When Pb3SeO6 (Cmcm) (in the Pb3SO6 lattice) is calculated with r2SCAN+rVV10, the average nearest-neighbor distance ⟨dNN⟩ is 1.954 Å and the ⟨d⟩ from the Se site to its 4 NNs is 1.642 Å.

We ran optB86b-vdW on WNbSi4 (P4/mmm) and found that its atomic volume is 14.1 A^3/atom.

When Bi2S3 (Pnma) is calculated with HSE06, the computed energy band gap is 1.80 eV. When Bi2S3 (Pnma) is measured, the band gap is 1.3 eV (orthorhombic).

When Cd2SiO4 (I4/mmm) is calculated with PBE, the static dielectric constant ε0 is 28.1.